First-principles data

When AgCo3Pd2Sb6 [R-3] is calculated with r2SCAN+rVV10, the V/N is 18.7 Å3/atom.
We ran HSE06 on an As atom occupying a N lattice site in CFLaN2 [Cmcm] (on 1 of 20 sublattice sites) (remark: doubtful: two programs disagree under PBEsol) and found that its substitution energy is 3.83 eV.
We ran PBEsol on a neutral vacant Au site (4-fold site) in AgAu3La2Sn4 [P-4m2] (30-atom host supercell, chemical potentials taken from the elemental phases) and found that its formation energy is 1.10 eV.
When Cs5Hg19 [I4/m] is calculated with WC, the electronic DOS in a window of about ±0.4 eV centered on the Fermi energy is 0.425 states/eV per atom.
When S4SnZr [Imma] is calculated with optB88-vdW (remark: doubtful: the gap is so narrow that the bands may be inverted), the hole conductivity effective mass (directional harmonic mean) is 0.680 m0.
When the (11-20) surface of CaHPZn [P63mc] (thickness t = 6.0 Å) is calculated with HSE06, the VBM depth below vacuum is 4.75 eV.
When neutral antisite Ti on the Al sublattice in Al2C4Nb5Ti [P-3m1] (48-atom host supercell, chemical potentials taken from the elemental phases) is calculated with SevenNet-0 (machine-learned potential), the formation energy is 0.63 eV.
We ran HSE06 on a Hf atom occupying a Ba lattice site in tetragonal barium peroxide [I4/mmm] (on 1 of 16 sublattice sites) (remark: doubtful: a hybrid seldom loses a moment, so this one has probably kept a false state from its start) and found that its calculated widest gap in the density of states around EF is 2.864 eV, its calculated gap between the highest occupied and lowest unoccupied levels is 2.864 eV, its net spin magnetization integrated over the cell is 0.000 Bohr magnetons and its largest atomic spin magnetic moment is 0.732 Bohr magnetons.
When CoFeNi3Pt3 [C2/m] is calculated with PBEsol+SOC, the electronic DOS in a window of about ±0.4 eV centered on the Fermi energy is 1.214 states/eV per atom, the largest atomic spin magnetic moment is 3.007 Bohr magnetons and the largest magnitude of the atomic orbital moment μL is 0.105 Bohr magnetons.
We ran HISS on the (010) surface of AgCu3Ru2 [Amm2] (thickness t = 5.0 Å) and found that its calculated band gap Eg is 0.00 eV.
When In substituting for Mg in MgO2 [Pa-3] (6.25% In) is calculated with ωB97X, the calculated widest gap in the density of states around EF is 9.043 eV, the calculated gap between the highest occupied and lowest unoccupied levels is 9.043 eV, the net spin magnetization integrated over the cell is 1 Bohr magnetons and the largest atomic spin magnetic moment is 0.432 Bohr magnetons. Measurements on MgO2 (Pa-3) find an optical gap of 4.41 eV (nanostructure, UV-Vis absorption).
We ran PET-OMAD-S (machine-learned potential) on the (010) surface of Cd2HgSeTe2 [Cm] (thickness t = 6.8 Å) and found that its specific surface energy is 0.26 J m-2.
We ran HSE06 on As2LaPd2Sr [Imm2] and found that its E_form is -1.32 eV/atom.
When the (100) surface of WSi2C3 [Imm2] (7.6 Å film) is calculated with PET-OMat-S (machine-learned potential), the specific surface energy is 1.86 J m-2.
We ran rev-vdW-DF2 on a nanosheet of Hf2NbS8Sn [P2/m] (1-layer slab) and found that its electronic DOS in a window of about ±0.2 eV centered on the Fermi energy is 0.284 states/eV per atom.
When a Ta atom occupying a Cr lattice site (site 1 of 2) in Cr3Mn3O8 [C2/m] (on 1 of 6 sublattice sites) is calculated with r2SCAN (remark: not the ground state), the net spin magnetization integrated over the cell is 45 Bohr magnetons and the largest atomic spin magnetic moment is 4.307 Bohr magnetons.
When neutral antisite In on the Sc sublattice (site 2 of 2) in InN8Sc5Y2 [P4/mmm] (32-atom host supercell, chemical potentials taken from the elemental phases) is calculated with LDA (remark: doubtful: it includes the strain energy of another functional's geometry), the formation energy is 4.56 eV.
When Cd4Hg4S5Te3 [Pm] is calculated with B3PW91, the calculated gap between the highest occupied and lowest unoccupied levels is 0.000 eV.
When HfSeTe [Cm] is calculated with HSEsol (remark: doubtful: the average over energy may be far from the value at the Fermi level itself, and can even change the other way), the electronic DOS in a window of about ±0.4 eV centered on the Fermi energy is 0.084 states/eV per atom.
We ran HSE06 on the (11-20) surface of Pt2NiCuAl6 [P3m1] (4.1 Å film) and found that its calculated band gap Eg is 0.00 eV.
When the (100) surface of Cu2Sc2Zn3 [C2/m] (thickness t = 4.2 Å) is calculated with LDA, the electronic DOS in a window of about ±0.2 eV centered on the Fermi energy is 0.806 states/eV per atom.
We ran PBEsol on a neutral vacant In site (site 2 of 3) in AlIn6Sb7 [Imm2] (28-atom host supercell, chemical potentials taken from the elemental phases) (remark: doubtful) and found that its formation energy is 2.22 eV.
When AtLaO [P4/nmm] is calculated with LAK, the calculated band gap Eg is 3.52 eV.
We ran vdW-DF3-opt1 on FH2K3 [P-3m1] and found that its V/N is 19.9 Å3/atom.
When a neutral vacant Ru site (site 2 of 2) in Al4CoNiRu2 [P4/mmm] (32-atom host supercell, chemical potentials taken from the elemental phases) is calculated with HSE06 (remark: doubtful: it includes the strain energy of another functional's geometry), the formation energy is 2.11 eV.
When neutral antisite Sn on the Mg sublattice (8-fold site) in CoMg6Sn2 [P-62m] (27-site supercell) is calculated with vdW-DF-cx, the electronic DOS in a window of about ±0.4 eV centered on the Fermi energy is 0.444 states/eV per atom, the spin polarisation in the vicinity of the Fermi level is -1.95 %, the net spin magnetization integrated over the cell is 0.312 Bohr magnetons and the largest atomic spin magnetic moment is 0.164 Bohr magnetons.
When Zn3Cd3S2SeTe3 [Cm] is calculated with HSE06, the V/N is 27.6 Å3/atom.
We ran PBEsol on Zr2RuZn [P4/mmm] (remark: without LO-TO splitting) and found that its highest Γ-point phonon frequency is 227 cm^-1.
When the (001) surface of CuO8P2Zn2 [P-1] (thickness t = 6.1 Å) is calculated with HSE06, the largest atomic spin magnetic moment is 0.764 Bohr magnetons.
When a Se atom occupying a Sb lattice site in AgK2Sb [Cmcm] (Se doping level: 12.5%) is calculated with TASK, the largest atomic spin magnetic moment is 0.056 Bohr magnetons.
We ran PBEsol+DMFT on the (110) surface of Ti2Nb2CN3 [P4mm] (4.3 Å film) and found that its calculated band gap Eg is 0.00 eV.
We ran r2SCAN on a Te atom occupying an As lattice site (site 3 of 3) in As5PSc6 [C2/m] (on 1 of 20 sublattice sites) and found that its lattice constant a is 6.699 Å, its lattice constant b is 11.60 Å, its unit-cell edge length c is 6.692 Å, its doped-site bond distance d_avg, averaged over the 6 nearest neighbours is 2.878 Å and its relative change in volume per atom is 1.003 %.